Calculated properties

Mg2PdZn in #123; DFT-PBEsol; bulk modulus B_0 77 GPa
PbBi2Se4, two-dimensional (2D) nanosheet, uniaxially strained in-plane by +3%, normal to a shortest lattice vector; DFT (r2SCAN); calculated direct band gap 1.375 eV
Nb3WO8 in #65, biaxially strained by -2% in the (010) plane; PET-OMat-S (machine-learned potential); cell volume per atom 12.0 Å³ per atom
Mg2LaTe3F in #187, biaxially strained by +0.8% in the (0001) plane; PBE0@PBE; calculated direct band gap 3.294 eV
Mo3Al5 in P4/mmm, +1.5% shear strain between [110] and [001]; DFT (r2SCAN); density of states within about 0.2 eV of the Fermi energy 0.609 states/eV per atom; strain energy 0.969 meV per atom; shear stress 1.362 GPa
Ni3Fe in #139; SevenNet-l3i5 (machine-learned potential); energy difference ΔE with respect to the Pm-3m phase 2.28 meV per atom
cubic potassium silicofluoride, uniaxial strain ε = +1.6% along [001]; BLYP; m_e* 0.55 m_0
In4HfZrSi2O14 in Cm, on the lattice of Y4HfZrSi2O14; HSEsol; calculated direct band gap 4.184 eV
RuNi3Si8 in #65; PET-OMat-S (machine-learned potential); lowest Γ-point phonon frequency excluding acoustic modes (imaginary reported as negative) 84.14 cm⁻¹
LaYTi2O6 in #121; DFT-PBEsol; E_f -3.30 eV/atom
CdZnSi2O6 in R3, +4.5% biaxial strain in the (0001) plane; PET-OMat-S (machine-learned potential); strain energy 54.61 meV per atom; average in-plane stress (σ_xx + σ_yy)/2 (tensile > 0) 17.02 GPa
K2LiVS4 in #70, biaxially strained by +1% in the (001) plane; r2SCAN+rVV10; calculated direct band gap 1.820 eV
MgPbSe2 in R3m; DFT (LDA); m_e* 0.46 m_0
AgLaNCl in #160, biaxially strained by +1% in the (0001) plane; DFT (LDA); strain energy 1.702 meV per atom; average in-plane stress (σ_xx + σ_yy)/2 (tensile > 0) 1.414 GPa
FeSi-type cobalt monosilicide, biaxially strained by +0.8% in the (111) plane; GFN1-xTB (tight binding) (remark: without LO-TO splitting); ω_max(Γ) 409 cm⁻¹; vs experiment: unstrained CoSi (B20 cubic, P213): highest zone-centre phonon 423.4 cm⁻¹ (single crystal, 40 K, inelastic neutron scattering)
rutile (titanium(IV) oxide), biaxially strained by +0.75% in the (001) plane; WC; cell volume per atom 10.4 Å³ per atom; vs experiment: unstrained TiO2 (P42/mnm): volume 10.39 Å³/atom (diffraction)
B4SbAs2P in P-42m; PET-OMat-S (machine-learned potential) (remark: without LO-TO splitting); ω_max(Γ) 754 cm⁻¹
HgZnSSe in R3m, +3% biaxial strain in the (0001) plane, other dimensions held; DFT (LDA); lowest Γ-point phonon frequency excluding acoustic modes (imaginary reported as negative) 38.10 cm⁻¹
NbSeS in #187; HSE03; calculated E_gap 0.00 eV
Al2InGa3As6 in #157, biaxially strained by +1.6% in the (0001) plane; DFT-PBEsol; calculated E_gap 0.24 eV
La2Au2MgSn in #156; DFT (r2SCAN); cell volume per atom 26.6 Å³ per atom
ordered Mg0.5Cd0.5Se in #160, biaxially strained by -0.5% in the (10-10) plane; DFT-PBEsol; calculated E_gap 1.39 eV
half-Heusler TiPtSn, biaxially strained by -3% in the (001) plane; DFT-PBEsol; lowest Γ-point phonon frequency excluding acoustic modes (imaginary reported as negative) 187.3 cm⁻¹; average high-frequency dielectric constant 19.97; direction-averaged n(0) 4.469
ordered ZrSi0.5Ge0.5 in #31, biaxially strained by -3% in the (001) plane; PET-OMat-S (machine-learned potential); cell volume per atom 17.6 Å³ per atom